r²SCAN+D4 run on Na2AgI3 (space group Immm) finished: hole conductivity effective mass (directional harmonic mean) = 1.261 m0
HSE06 run on SrBiO3 (space group R-3) finished: volume = 15.6 Å³/atom; vs expt.: SrBiO3 (P21/c): volume 15.38 Å³/atom (diffraction)
r²SCAN+rVV10 run on Ra2YMoO6 (space group Fm-3m), -1.5% biaxial strain in the (001) plane finished: electronic density of states near the Fermi level (within about 0.2 eV) = 0.368 states/eV per atom, energy relative to the unstrained structure = 7.252 meV atom⁻¹, average in-plane stress (σ_xx + σ_yy)/2 (tensile > 0) = -5.329 GPa
SevenNet-0 (machine-learned potential) run on ScNi4Ga (space group F-43m) (remark: without LO-TO splitting) finished: maximum zone-center phonon frequency (no LO-TO splitting) = 348 1/cm
HSE06 run on ordered Cd0.75Hg0.25Se0.25Te0.75 (space group R3m) finished: calculated smallest direct gap = 0.848 eV
r²SCAN run on VCo3Al2 (space group P4/mmm), on the lattice of ZrCo3Al2 (remark: without LO-TO splitting) finished: maximum zone-center phonon frequency (no LO-TO splitting) = 294 1/cm
HSE06 run on TaCrC (space group P3m1), +1.5% biaxial strain in the (11-20) plane finished: volume = 11.9 Å³/atom
SCAN+rVV10 run on LaCoIn5 (space group P4/mmm) finished: electronic density of states near the Fermi level (within about 0.2 eV) = 0.362 states/eV per atom
GGA-PBEsol run on Lu2Zn2AsSbO2 (space group P4mm) finished: lowest ω_opt(Γ) (< 0 if imaginary) = 44.69 1/cm, lattice thermal conductivity at 300 K, averaged over x, y and z = 2.603 W m-1 K-1, lattice thermal conductivity perpendicular to the c axis at 300 K = 3.252 W m-1 K-1, average κ_L at 300 K (isotopically pure) = 2.611 W m-1 K-1
WC run on LiScSSe (space group P3m1) finished: calculated smallest direct gap = 2.135 eV
GGA-PBEsol run on SrTiF6 (space group R-3m) finished: calculated smallest direct gap = 4.543 eV
N12 run on Ir2CoNi (space group C2/m), -0.75% uniaxial strain along [100] finished: calculated bandgap = 0.00 eV